First-principles data

[r2SCAN] Sr2Ti6O11N2 [Cm]: bulk modulus = 145 GPa
[r²SCAN+rVV10] KYbSe₂ (potassium ytterbium diselenide) [R3̄m]: volume = 28.1 Å³ per atom [measured: volume = 27.68 Å³/atom (293 K, diffraction)]
[RPBE] Ga₂GeTe [I4̄2d], (110) face, slab: large (remark: relaxed again to a volume 10% larger than its try's): adsorption energy of H by RPBE = 0.33 eV
[r2SCAN] CuGeSbTe [R3m], (0001) surface: adsorption energy of H by r2SCAN = 0.45 eV
[r²SCAN+rVV10] AlGeP [Imm2], (411) face: surface energy = 1.22 J/m²
[r²SCAN+rVV10] AlK₂LiP₂ [Ibam]: density = 2.13 g/cm³, energy above competing phases = -81 meV/atom, cohesive energy = 3.19 eV/atom
[r²SCAN+rVV10] BePdSr₂ [R3m]: volume = 29.9 Å³ per atom
[r2SCAN] Mo₁₆Ni₃₁Rh [Fmm2]: density = 9.89 g/cm³, energy above competing phases = 9 meV/atom, cohesive energy = 5.04 eV/atom, states at Fermi level = 0.70 per eV per atom
[r2SCAN] Sm3TaO7 [Cmcm], (110) surface: surface energy = 1.18 J/m²
[r2SCAN] As₄Mn [C2/m]: volume = 21.3 Å³ per atom
[r2SCAN] O₆Sr₂TaYb [P2₁/c] (remark: the magnetic order is undecided): largest atomic moment = 0.94 μB, magnetisation = 0.00 T
[r2SCAN] CuBC₄N₄ (copper(I) tetracyanoborate) [P4̄3m]: electronic permittivity by r2SCAN = 3.12
[r2SCAN] Ga₄LaSr [P6/mmm], N at an interstitial site (Nᵢ): binding energy of one added N atom = 0.35 eV, volume that one added N atom takes up = 4.3 Å³, change of the cell's net moment with one N atom added = 0.00 μB
[RPBE] Cu₂GeHgSTe₃ [Cm], (001) face (remark: relaxed again to a volume 10% larger than its try's): adsorption energy of H by RPBE = 0.63 eV
[HSE06] HoO₆Pr₃ [Ia3̄] (remark: 4f levels left out): calculated least direct gap = 4.77 eV, calculated band gap with spin-orbit coupling = 4.72 eV
[the study of adsorption in HSE06 (starting from r²SCAN's structures)] BCa₂Pt₆ [Fm3̄m], (111) face: adsorption energy of H by HSE06 = -1.037 eV, adsorption energy of CO by HSE06 = -2.13 eV, adsorption energy of H less that of CO by HSE06 = 1.10 eV
[r2SCAN] LiCo2Ni5 [P4/mmm]: mean energy of a set of vacancies = 1.51 eV
[HSE06, as a correction to r²SCAN+rVV10] AsCuGa₂Se₂ [Cm], (512̄) face: ionisation energy by HSE06 at the most stable face = 5.33 eV, electron affinity by HSE06 = 4.05 eV
[r²SCAN+rVV10] Ca₃Ga₂O₁₂Si₃ [Ia3̄d]: bulk modulus = 168 GPa
[HSEsol] MgZnSn2As4 [I-4]: volume = 25.9 Å³ per atom
[r²SCAN+rVV10] NSb₆Sc₃₀Te₃₀ [P1], spin polarization neglected: calculated band gap = 0.00 eV
[r2SCAN] KCaSb [P4/nmm]: energy of formation = -0.99 eV per atom
[r²SCANh] Cu₁₆MoS₃₂Sn₇Zn₈ [Cm]: volume = 19.7 Å³ per atom
[r2SCAN] Sc₅Te₃ [P6₃/mcm], (112̄0) face: surface energy = 0.67 J/m²
[r2SCAN] GeS₃Sc₆ [P2₁/m], (301̄) face: surface energy = 1.01 J/m²
[r2SCAN] Ni2GaO4 [Fd-3m]: energy of formation = -1.48 eV per atom
[r2SCAN] La₁₆Si₁₁V [P4̄], (100) face: surface energy = 0.86 J/m²
[r2SCAN] O₇SiV₂ [Pa3̄], Cu at an interstitial site (Cuᵢ): binding energy of one added Cu atom = -1.41 eV, volume that one added Cu atom takes up = 4.8 Å³, change of the cell's net moment with one Cu atom added = 1 μB
[r2SCAN] MgCdSi2As4 [I-4]: calculated band gap = 1.58 eV
[r2SCAN] NOZr₃ [C2/m], (111̄) face: surface energy = 1.74 J/m²
[r2SCAN] Ba6ZrO8 [Fm-3m]: energy of a vacancy of O in a face = 5.31 eV
[r2SCAN] Ca₂Ga₃ [Fdd2]: energy of formation = -0.52 eV per atom